Compound & Space group & Case & measured & Theory & Result \\
\hline
monoclinic MgCdZn₂TeSe₃ & Pm, no. 6 & - & - & HSE06 & length of lattice vector a 7.308 Å; lattice constant b 4.223 Å; cell length c 14.14 Å; density 4.885 g/cm³; average nearest-neighbor distance ⟨dNN⟩ 2.549 Å; ∠(a, c) of the conventional cell 100.0 degrees \\
monoclinic C₄H₁₀ & P2₁/c, no. 14 & at 2 GPa & C4H10 (P21/c): a = 5.708, b = 5.174, c = 7.87 Å (65 K, neutron powder diffraction, on the paper's own axes) & HSE06+D3 & length of lattice vector a 5.388 Å; lattice constant b 4.892 Å; cell length c 7.271 Å; density 1.040 g/cm³; average nearest-neighbor distance ⟨dNN⟩ 1.091 Å; minimum first-shell distance around H 1.089 Å \\